Compound  Space group  Case  Functional  Remark  Atomic volume [Å³/atom]  experiment
rhombohedral CrF3  R-3c  -  HISS  -  12.3  -
orthorhombic ordered Si0.5Ge0.5  Pmna  -  GFN1-xTB (tight binding)  -  23.0  -
VSn2Se4Te2  C2/m  -  rVV10  not the ground state  27.3  -
B1 LiF  -  +1.6% (110) biaxial strain  DFT-LDA  -  7.9  unstrained LiF (Fm-3m): volume 8.17 Å³/atom (diffraction)
cadmoselite (CdSe)  -  at 0.5 GPa  DFT (r2SCAN)  -  28.7  CdSe (P63mc) at ambient pressure: volume 28.05 Å³/atom (diffraction)
rhombohedral Lu2SnSe  R-3m  -  DFT-LDA  -  23.5  -
SrCaRh2Zn  Imm2  -  MS-PBEl  -  21.8  -
TiNb2Si2  P4/mbm  -  BLYP  -  16.4  -
monoclinic Au2SiS3  Cc  -  HSEsol+SOC  -  21.3  -
Sr2GeI6  R-3m  -  optB88-vdW  -  40.7  -
rhombohedral B2AsSb  R3m  -  PET-OMAD-S (machine-learned potential)  -  15.7  -
monoclinic CrAgTe4  P2/m  -  DFT (r2SCAN)  not the ground state  28.6  -
monoclinic ordered GeS0.2Se0.2Te0.6  Cm  -  HISS+SOC  -  25.9  -
Sc4As3Sb  Cmmm  -  DFT (PBEsol)  -  21.0  -
orthorhombic Y2RhAuAl4  Amm2  -  DFT (r2SCAN)  -  19.2  -
orthorhombic SrCdCu4O6  Pmm2  +2.4% (001) biaxial strain  r2SCAN+D3(BJ)  -  12.6  -
tetragonal NaBaAgSnS4  I-4  -  DFT (r2SCAN)  -  25.8  -
BaTl2S4  Cccm  -  DFT (PBEsol)  -  28.1  -
trigonal Hf2Ta3VC6  P-3m1  -  MS1  -  11.1  -
rhombohedral Cd3Hg2Zn2S7  R3m  -  PET-OMat-S (machine-learned potential)  -  24.6  -
rhombohedral RbIO3  R3c  -  DFT-LDA  -  16.5  RbIO3 (Pm-3m): volume 18.47 Å³/atom (diffraction)
rhombohedral Cd7Se6Te  R3m  -  Stillinger-Weber (force field)  -  28.5  -
orthorhombic CaMgNb2B8  Immm  -  HSEsol  -  9.8  -
Si  Ia-3  at 6 GPa  modified Tersoff (force field)  -  17.2  Si (Ia-3) at ambient pressure: volume 18.26 Å³/atom (diffraction)